Computed values

| compound | space group | method | volume per atom [Å3/atom] | expt. |
|---|---|---|---|---|
| V2NiSi2 | C2/m, No. 12 | r2SCAN | 13 | - |
| NbMoPt14 | P4/mmm | r2SCAN | 15 | - |
| Y7AsS5 | Cmcm, No. 63 | r2SCAN | 22 | - |
| NiPdPtCu | I-4m2, No. 119 | r2SCAN | 13 | - |
| ZnIn8 | I4/mmm, No. 139 | r2SCAN | 25 | - |
| RbCuBeSe2 | Cmme, No. 67 | r2SCAN | 24 | - |
| RhAu2Zn4 | I4/mmm, No. 139 | r2SCAN | 16 | - |
| PtCu4Au | Pmmm, No. 47 | r2SCAN | 13 | - |
| Mg2Ni3Ir | R-3m, No. 166 | r2SCAN | 14 | - |
| ScNpO3 | Pnma, No. 62 | r2SCAN | 13 | - |
| C32H32N2O3 | C2 | r2SCAN+rVV10 | 9 | - |
| RhAu5 | Amm2 | r2SCAN | 17 | - |
| C7H8N2O3 | Pnma | r2SCAN+rVV10 | 9 | - |
| CaPaMo2O8 | I-4, No. 82 | r2SCAN+U | 12 | - |
| Y5RhPd2 | Pbam, No. 55 | r2SCAN | 25 | - |
| MgAu6Ga | P4/mmm, No. 123 | r2SCAN | 17 | - |
| BaPd2Si | Pnma, No. 62 | r2SCAN | 23 | - |
| Ga(NO2)(NO3)4 | C2 | r2SCAN+rVV10 | 12 | volume 12.78 Å³/atom (173 K, diffraction) |
| La4B3C4 | P2/m | r2SCAN | 17 | - |
| SrBiGaO5 | C2/c, No. 15 | r2SCAN | 14 | - |
| Sn3Sb | C222, No. 21 | r2SCAN+rVV10 | 28 | - |
| NpSbTe4 | C2/m | r2SCAN+rVV10 | 35 | - |
| AlPoAt | P21/c, No. 14 | r2SCAN+rVV10 | 39 | - |
| CrFePt6 | P4/mmm | r2SCAN | 15 | - |
| Ca5Ag12Zn2 | C2/m, No. 12 | r2SCAN | 21 | - |
| NaTl | Cmcm | r2SCAN | 29 | NaTl (Fd-3m): volume 25.97 Å³/atom (diffraction) |
| BaAlF6 | Fm-3m, No. 225 | r2SCAN | 21 | - |
| Sc2V3Si4 | P21/c | r2SCAN | 15 | - |
| Fr2NiH4 | P42/mnm, No. 136 | r2SCAN | 24 | - |
| Pt12CuZn3 | P4/mmm, No. 123 | r2SCAN | 15 | - |
| Co3Se2S2 | C2/m, No. 12 | r2SCAN | 16 | - |
| WFeSi | F-43m, No. 216 | r2SCAN | 14 | - |